DFT results

Ag1 Cu1 Ni4 Sn2 (space group P4/mmm) was studied in PET-OMAD-S (machine-learned potential), where its volume equals 13.4 Å³ per atom.

Within LDA, Ge3 Pb4 Sn1 (space group Pmm2) is found to have a mass per unit volume of 7.559 g/cm³, a nearest-neighbor distance averaged over all atoms of 2.700 Å, a unit-cell parameter a of 4.328 Å, a cell length b of 4.477 Å and an average distance from the Pb site to its 4 nearest neighbors of 2.874 Å.

Cd1 Hg3 S2 Te2 (space group P4/mmm) was studied in SCAN, where its DOS near EF (about ±0.2 eV) equals 0.488 states/eV per atom.

Within PET-OMat-S (machine-learned potential), C4 Ta3 V1 (space group C2/m) is found to have a volume of 10.8 Å³ per atom.

SnHfSiO6 (space group P2) (+1% uniaxial strain along [010]) was studied in PBEsol, where its strain energy Es equals 0.244 meV atom⁻¹ and its uniaxial stress σ (positive in tension) equals 0.392 GPa.

An ultrathin sheet of Se4 Sn1 V1 was studied in PET-OMat-S (machine-learned potential), where its heat of formation equals -0.45 eV per atom.

Within PBEsol, CsKGe2Br6 (space group Pm) (-3% uniaxial strain along [100]) (remark: doubtful) is found to have a hole conductivity effective mass (directional harmonic mean) of 1.609 m_0.

Mg1 O2 Zn1 (space group P3m1) was studied in revPBE (remark: without LO-TO splitting), where its top zone-centre optical mode equals 510 cm^-1.

Al8 S1 Se3 Te4 (space group P3m1) was studied in PBE, where its computed smallest direct gap equals 1.115 eV.

Within SevenNet-l3i5 (machine-learned potential), Li4 Nb1 O8 Zn3 (space group R-3m) is found to have a VRH shear modulus G of 28.86 GPa, a VRH-averaged elastic modulus E of 78.44 GPa, a Poisson's ratio (Hill) of 0.359, a polycrystalline P-wave velocity of 5.301 km s⁻¹, a transverse elastic wave velocity in the polycrystal of 2.487 km s⁻¹ and a Debye temperature from elastic constants of 388.2 K.

Within PBEsol, Pb5 S2 Se2 Te1 (space group I-4m2) (remark: doubtful: it relaxed to a cell whose proportions differ from the given one's by over 8%) is found to have a heat of formation of -0.27 eV per atom.

Within GFN1-xTB (tight binding), α-Si3N4 (space group P31c) (-1.5% biaxial strain in the (11-20) plane) is found to have a computed Eg of 4.64 eV. Measurements on unstrained Si3N4 (P31c) find an optical gap of 5.6 eV (powder, diffuse reflectance edge).

Within PET-OMat-S (machine-learned potential), InGa3P4 (space group R3m) (+1.2% uniaxial strain along [1-100]) is found to have a volume of 22.4 Å³ per atom.

Within PET-OMat-S (machine-learned potential), K2S (space group Fm-3m) is found to have a lowest Γ-point phonon frequency excluding acoustic modes (imaginary reported as negative) of 120.7 cm^-1.

Within PBEsol, Ag1 Al1 Li5 Sn1 (space group R3m) is found to have a DOS near EF (about ±0.2 eV) of 0.321 states/eV per atom.

C1 O5 Sc2 (space group Imm2) was studied in PBE+D3(BJ), where its heat of formation equals -2.50 eV per atom.

C1 Nb1 Si1 Ta1 (space group R3m) was studied in revPBE, where its DOS near EF (about ±0.2 eV) equals 0.669 states/eV per atom and its Fermi velocity averaged over the Fermi surface equals 5.000 10⁵ m/s.

Within PET-OMat-S (machine-learned potential), Ag1 Co1 (space group P63/mmc) is found to have a lowest Γ-point phonon frequency excluding acoustic modes (imaginary reported as negative) of 52.62 cm^-1.

Cu1 Ni1 (space group P-6m2) was studied in r2SCAN, where its heat of formation equals 0.05 eV per atom.

Pb1 Sn1 Y6 (space group P4/mmm) was studied in r2SCAN, where its heat of formation equals -0.38 eV per atom.

Al1 Cu1 F12 Pt2 (space group P-1) was studied in r2SCAN, where its heat of formation equals -2.09 eV per atom.

Fe3 Ru3 Si4 Y2 (space group P2/m) was studied in PET-OMat-S (machine-learned potential) (remark: without LO-TO splitting), where its top zone-centre optical mode equals 448 cm^-1.

Pb2AlNbO6 (space group P4/mmm) (+1.5% biaxial strain in the (001) plane, other dimensions held) was studied in LDA (remark: doubtful), where its strain energy Es equals 7.172 meV atom⁻¹.

A sheet of SnS2 was studied in LAK, where its computed Eg equals 2.18 eV.

Ru3 W1 (space group P2/m) (at the lattice parameters of WMo3) was studied in LDA, where its DOS near EF (about ±0.2 eV) equals 0.963 states/eV per atom and its Fermi velocity averaged over the Fermi surface equals 3.327 10⁵ m/s.

Within PBE, B4 Li1 Na7 O10 (space group P1) (+2% biaxial (001) strain at constant perpendicular cell length) (remark: doubtful) is found to have a hole conductivity effective mass (directional harmonic mean) of 6.852 m_0.

O4 Si1 Sn1 (space group Cmmm) was studied in LDA, where its computed Eg equals 1.72 eV.

IrPtAl2 (space group P4/mmm) (+2% biaxial strain in the (001) plane) was studied in WC, where its DOS near EF (about ±0.2 eV) equals 0.276 states/eV per atom and its Fermi velocity averaged over the Fermi surface equals 7.445 10⁵ m/s.

Co1 Ge1 Ru3 Si3 (space group Pm) (at the lattice parameters of CoPt3GeSi3) was studied in WC, where its computed Eg equals 0.00 eV.

Within PBE, TlSe (space group P63/mmc) is found to have a DOS near EF (about ±0.2 eV) of 0.543 states/eV per atom and a Fermi velocity averaged over the Fermi surface of 5.391 10⁵ m/s.

Pt3 Si8 Ti5 (space group Pm) was studied in LAK (remark: doubtful: it includes the strain energy of another functional's geometry), where its heat of formation equals -0.52 eV per atom.

diamond cubic elemental silicon was studied in LDA, where its computed Eg equals 0.52 eV. Experiment gives it a band gap of 1.11 eV (298 K).